crystal; space group; case; measured; functional; calculated bandgap energy [eV]
Ge3In7; P2/m; -; -; DFT-r2SCAN; 0.00
CuNO6W; P-1; -; -; r2SCAN+rVV10; 0.86
CoO2Sr; Pca21; -; -; DFT-HSE06; 2.87
LiV2S4; P-3m1; no spin; -; DFT-r2SCAN; 0.00
BiCu8; P21/c; -; -; DFT-r2SCAN; 0.00
AlB3C3; Pnma; -; -; DFT-HSE06; 1.87
BiIn; P63mc; -; -; r2SCAN+rVV10; 0.00
Ba2GeSe2Te2; Pnma; -; -; DFT-HSE06; 1.82
Bi2RuO6; P-1; -; -; DFT-HSE06; 1.45
Mo2O5Si; P-62m; -; -; DFT-r2SCAN; 0.45
Lu2MgNO5Ta; P21; -; -; r2SCANh; 4.58
O5Pd2Sr2; P21/m; -; -; DFT-r2SCAN; 0.99
Ba3Sb2P4; P21/m; -; -; DFT-r2SCAN; 0.00
Co4IrY; P-6m2; -; -; DFT-r2SCAN; 0.00
AgCl12Cs4Sb2; P4/mmm; -; -; HSEsol; 0.00
Zn2V3O8; P43212; -; -; DFT-HSE06; 2.76
Co2Fe11Rh3; Pm-3m; -; -; DFT-r2SCAN; 0.00
HfS2; P63mc; -; HfS2 (phase not stated): band gap 1.96 eV (single crystal, 298 K, indirect, E perpendicular to c, optical transmission); r2SCAN+rVV10; 1.42
LaTe2Tl; R-3m; -; -; DFT-HSE06; 1.33
WGe2; I4/mmm; no spin; -; DFT-r2SCAN; 0.00
Cu2O2Pb; C2/c; -; band gap 1.7 eV (powder, optical measurement); DFT-HSE06; 1.59
CdGe2P4Zn; I-4; -; -; DFT-HSE06; 1.86
Ge2Hf9O32Zr5; P-42m; -; -; DFT-HSE06; 5.97
O8W3Zn2; R3m; non-spin-polarized; -; DFT-r2SCAN; 1.43